First-principles data

a Pourbaix diagram (r²SCAN, with tabulated energies of ions and oxides) predicts that MnGeN2 (Pna21) (pH: 7) has an aqueous decomposition free energy ΔG_pbx at 1.23 V and pH 7 of 2.67 eV per atom, a proportion of atoms other than O and H forming aqueous or gaseous species at 1.23 V and pH 7 of 75 % and a volume of O-bearing solid corrosion products normalized to the volume of material consumed (pH 7, 1.23 V) of 0.6.
a Pourbaix diagram (r²SCAN, with tabulated energies of ions and oxides) predicts that rhombohedral CHf2N (R-3m, rhombohedral) (pH: 7) has an aqueous decomposition free energy ΔG_pbx at 1.23 V and pH 7 of 5.43 eV per atom, a proportion of atoms other than O and H forming aqueous or gaseous species at 1.23 V and pH 7 of 50 % and a volume of O-bearing solid corrosion products normalized to the volume of material consumed (pH 7, 1.23 V) of 1.4.
a Pourbaix diagram (r²SCAN, with tabulated energies of ions and oxides) gives LuBiO4 (P2/c) (pH: 7) an aqueous decomposition free energy ΔG_pbx at 1.23 V and pH 7 of 0.07 eV per atom, a proportion of atoms other than O and H forming aqueous or gaseous species at 1.23 V and pH 7 of 50 % and a volume of O-bearing solid corrosion products normalized to the volume of material consumed (pH 7, 1.23 V) of 0.6.
a Pourbaix diagram (r²SCAN, with tabulated energies of ions and oxides) gives monoclinic B3InO6 (C2, monoclinic) (pH: 7) an aqueous decomposition free energy ΔG_pbx at 1.23 V and pH 7 of 0.17 eV per atom, a proportion of atoms other than O and H forming aqueous or gaseous species at 1.23 V and pH 7 of 75 % and a volume of O-bearing solid corrosion products normalized to the volume of material consumed (pH 7, 1.23 V) of 0.5.